First-principles data

With r2SCAN, we obtain for Sc₂Ti₅O₁₃(001) surface (space group No. 63) a ΔE_ads of H₂O of -1.33 eV. Calculations on AlV(P₂O₇)₂ (space group No. 4) with r2SCAN+rVV10 yield a formation enthalpy of -2.53 eV per atom. With r2SCAN, we obtain for Zr₁₂As₁₃ (space group No. 164) an average surface energy of the equilibrium crystal shape of 0.61 J/m^2, a surface area fraction of the dominant form on the equilibrium crystal shape of 64 %, a flatness of the Wulff polyhedron of 3.31, a degree of elongation of the equilibrium particle shape of 1, a sphericity (Wulff construction) of 0.70 and an energy of formation for a particle 5 nanometres in size of -1.114 eV per atom. With HSE06, we obtain for Cs₂AgTaTe₄ (space group No. 70) a calculated electronic band gap of 2.19 eV. With r2SCAN, we obtain for CsZr3CoP2Se2 (space group P3m1) (no spin) a volume of 21.2 A^3/atom. Calculations on K₂BaSiTe₄ (space group No. 121) with r2SCAN+rVV10 yield a formation enthalpy of -1.10 eV per atom. Calculations on CoIr₂(110) surface (space group No. 71) with r2SCAN yield a surface energy per unit area of 2.29 J/m^2. With r2SCAN, we obtain for Th3Au4Sn4 (space group I-42m) a density of 10.31 g/cm^3, an energy relative to the most stable decomposition products of 133 meV/atom and a cohesive energy (E_coh) of 4.60 eV per atom. With r2SCAN+U, we obtain for ordered K₀.₅Li₀.₅CaMnV₂P₃O₁₂ (space group No. 1) a volume of 11.7 A^3/atom. With r2SCAN+rVV10, we obtain for Mg₂Sb₄SiBr₈ (space group No. 156) a total magnetic moment per atom of 0.00 μB/atom. Calculations on perovskite CdTiO₃ (space group No. 62) with HSE06 yield a calculated electronic band gap of 3.73 eV. In experiments on it, the band gap is 2.8 eV (powder, diffuse reflectance). With HSE06, we obtain for HgS (space group No. 223) a calculated minimum vertical gap between the valence and conduction bands of 0.65 eV and a calculated band gap with SOC of 0.62 eV. Experiment gives HgS (cinnabar (alpha), P3121) a band gap of 2.1 eV (direct). Experiment gives HgS (α (cinnabar, hexagonal), P3121) a band gap of 2.0 eV. Calculations on ordered Cs₂Li₂CuGaSe₂.₅S₁.₅ (space group No. 5) with r2SCAN yield a modulus of elasticity in shear of 17 GPa and a modulus of elasticity of 42 GPa. Calculations on LiSn₂O₃(OH)₃ (space group No. 8) (scheme: MBD-FI, parts: layers) with HSE06 without dispersion (on r2SCAN+rVV10's structures) yield a HSE06 exfoliation energy without dispersion correction of 52.5 meV/Å². With HSE06, we obtain for CuAsSe (space group Pbcn) a calculated minimum vertical gap between the valence and conduction bands of 0.67 eV. Calculations on RhBi₂ (space group No. 205) with r2SCAN+rVV10 yield a volume of 24.4 A^3/atom. In experiments on RhBi2 (P21/c), the volume is 24.14 Å³/atom (diffraction).